Computed values

Ti₈CN₃ (No. 21); r²SCAN+rVV10; density of states within about 0.4 eV of the Fermi level 0.455 states/eV per atom
HfVO₄ (No. 7), -2% equibiaxial strain in (001); PET-OMat-S (machine-learned potential); energy relative to the unstrained cell 9.701 meV/atom; mean in-plane stress, positive in tension -7.232 GPa
Ga₂NSb (No. 156); r²SCAN+rVV10; density of states within about 0.2 eV of the Fermi level 0.315 states/eV per atom
Si₃As₄ (No. 159), -1.2% equibiaxial strain in (0001); PBE+D3; computed band gap 0.33 eV
low cristobalite (SiO₂); PBEsol; computed band gap 5.59 eV [experiment: SiO2 (quartz, P3121): band gap = 9.0 eV (approximate)]
HfMoS₄, two-dimensional structure, using the WMoS₄ cell parameters; PBE; computed band gap 0.00 eV
MgHg₂CoO₄ (No. 8); PBEsol; formation energy -0.88 eV per atom
α-HGaO₂; rSCAN; volume 8.2 Å³ per atom [experiment: volume = 8.21 Å³/atom (303 K, diffraction)]
Mg₂Zn₃O₅ (No. 44), -0.5% equibiaxial strain in (010); MACE-MPA-0+D3(BJ) (machine-learned potential); energy relative to the unstrained cell 0.410 meV/atom; mean in-plane stress, positive in tension -1.095 GPa
LiAg3Cl4 (P-43m), -3% biaxial strain in the (001) plane; HSE06; computed smallest direct gap 3.405 eV
MoSeTe (No. 160), [1-100], [0001] shear strain component = +4.5%; GW (G0W0 from PBEsol); computed band gap 0.80 eV
MgZnHf₂O₆ (No. 146); PBEsol; formation energy -2.99 eV per atom
Na₂TiWO₆ (No. 146); PBE; lattice constant a 5.455 Å; lattice constant c 13.56 Å; density 5.327 g/cm³; mean distance to the nearest neighbour 1.975 Å; shortest distance from O to its first shell of neighbours 1.854 Å; longest distance from O to its first shell of neighbours 2.034 Å
InAlN₂ (No. 156); PBE0@PBE; computed smallest direct gap 2.290 eV [experiment: Al0.5In0.5N (alloy, wurtzite, P63mc): optical gap = 2.56 eV (film, sputtered on sapphire, degenerate n-type 10^20-10^21 cm-3, Burstein-Moss shifted)]
Ag3Fe3MnO8 (R-3m); PBE+U; volume 12.4 Å³ per atom
PtNi3GeSi3 (Pm), +3% uniaxial strain along [100], other dimensions held; PBEsol (remark: doubtful); energy relative to the unstrained cell 9.678 meV/atom
ErCoSi (Pnma); PBE; formation energy -0.75 eV per atom
NbIrCoAl (No. 99); SevenNet-0 (machine-learned potential); formation energy -0.60 eV per atom
SnSiGeAs₄ (No. 3), -1% equibiaxial strain in (001); SevenNet-l3i5+D3(BJ) (machine-learned potential); energy relative to the unstrained cell 1.084 meV/atom; mean in-plane stress, positive in tension -0.726 GPa
Al₄PAs₂Sb (No. 6); WC (remark: doubtful); mean electron effective mass 0.19 electron masses
GaN, [0001], [11-20] shear strain component = +5.4%; GFN1-xTB (tight binding); energy relative to the unstrained cell 4.966 meV/atom; shear stress 2.264 GPa
WMoSe4, sheet, +2% biaxial strain in its plane; HSE03; computed smallest direct gap 1.586 eV
Nb2CN (P-3m1), +2% biaxial strain in the (0001) plane; PET-OMat-S (machine-learned potential); lowest optical phonon at the zone centre (negative if imaginary) 155.5 cm⁻¹
VO (R-3m), +0.5% uniaxial strain along [0001]; PBE; lattice constant a 3.181 Å; lattice constant c 6.628 Å; density 5.741 g/cm³; mean distance to the nearest neighbour 2.143 Å; shortest distance from O to its first shell of neighbours 2.143 Å; longest distance from O to its first shell of neighbours 2.143 Å [experiment: unstrained VO (cubic, defect NaCl type, Fm-3m): density = 5.76 g/cm³]